First-principles data

B1 MgO
functional: PBE
calculated energy gap: 4.45 eV
measured: band gap = 7.77 eV (reflectance)

monazite-type PbCrO₄, on the r2SCAN structure
functional: DD-r²SCANH with spin-orbit coupling
calculated Eg (direct): 3.43 eV
measured: band gap = 2.3 eV (monazite, monoclinic P21/n, optical absorption)

hcp Tc (P6₃/mmc)
functional: SCAN
G_iso: 131 GPa
tensile modulus (isotropic): 347 GPa
ν (polycrystalline): 0.326
elastic tensor component C11: 529 GPa
elastic tensor component C12: 261 GPa
elastic tensor component C13: 204 GPa
measured: shear modulus = 122 GPa (hcp, polycrystal, 298 K), Young's modulus = 328 GPa (hcp, polycrystal, 78 K), Poisson's ratio = 0.309 (hcp, polycrystal, 298 K)

Na₃Li(SO₄)₂·6H₂O (R3c)
functional: LAK
atomic volume: 9.3 A^3/atom

potassium sodium tin selenide K₃NaSn₃Se₈ (P4/nbm)
functional: revPBE+D3
E_form: -0.78 eV atom⁻¹

B11 TiAu (P4/nmm)
functional: MACE-MPA-0 (a learned potential that was trained on PBE), at its own relaxed structure and not DFT's
atomic volume: 16.8 A^3/atom
measured: TiAu (Pm-3m): volume = 17.23 Å³/atom (diffraction)

AgInTe2 (I-42d)
functional: r²SCAN0
E_form: -0.49 eV atom⁻¹
measured: formation enthalpy = -115.1 kJ/mol (powder, 298 K, solid-state EMF at 420-489 K)

Na2Ti2Sb2O (I4/mmm)
functional: r²SCAN
remark: in its own antiferromagnetic order
magnetic moment: 0.00 μB per atom

tetragonal NdVO₄
functional: PBE0
remark: the highest polar mode's
Γ-point TO mode frequency: 819 cm-1

rock-salt CaSe (Fm3̄m)
functional: PET-OMAD, harmonic, on a structure that the potential relaxed and DFT didn't
Γ-point TO mode frequency: 179 cm-1
measured: zone-centre TO phonon = 168 cm⁻¹

RbPSe₆ (Pca2₁)
functional: RPBE
remark: it relaxed far from the starting structure
E_form: -0.33 eV atom⁻¹

post-perovskite CaIrO₃
functional: optB88-vdW
atomic volume: 11.4 A^3/atom
measured: volume = 11.34 Å³/atom (diffraction)

inverse spinel NiFe₂O₄ (Imma)
functional: BLYP
spin moment per Ni atom: 1.39 μ_B
spin moment per Fe atom: 3.54 μ_B
measured: NiFe2O4 (inverse spinel, Fd-3m): ordered moment = 2.22 μB (for Ni, neutron diffraction), ordered moment = 4.86 μB (for Fe, tetrahedral A site, neutron diffraction)

rock-salt TiN (Fm3̄m)
functional: r²SCAN
atomic volume: 9.5 A^3/atom
measured: volume = 9.51 Å³/atom (diffraction)

tetragonal LiLuF₄
functional: optB86b-vdW
bulk modulus B0: 89 GPa
measured: bulk modulus = 85 GPa (scheelite, 298 K, Birch-Murnaghan fit, synchrotron powder XRD)

defect chalcopyrite ZnGa2Se4 (I-4)
functional: LDA
atomic volume: 22.7 A^3/atom

Y-Sn compound Y₅Sn₃ (P6₃/mcm)
functional: rVV10
atomic volume: 28.9 A^3/atom
measured: volume = 28.03 Å³/atom (diffraction)

face-centered cubic Ir
functional: optB88-vdW
atomic volume: 14.6 A^3/atom
measured: volume = 14.15 Å³/atom (diffraction)

orthorhombic BiTaO₄
functional: PBEsol
calculated Eg (direct): 3.07 eV
measured: BiTaO4 (P-1): band gap = 3.06 eV (powder, UV-vis diffuse reflectance)

Mg-Pb compound Mg₂Pb (Fm3̄m)
functional: PBE
atomic volume: 27.6 A^3/atom
measured: volume = 26.62 Å³/atom (diffraction)

β-KBH₄
functional: LAK
calculated energy gap: 6.44 eV

europium boride EuB₆ (Pm3̄m)
functional: revPBE+D3
magnetic moment: 0.97 μB per atom
measured: net moment = 1 μB/atom

marcasite-type RuP₂, on the r2SCAN structure
functional: an optimally tuned hybrid with spin-orbit coupling
calculated Eg (direct): 1.34 eV

Cu3Au-type HfRh₃
functional: r²SCAN0
E_form: -0.99 eV atom⁻¹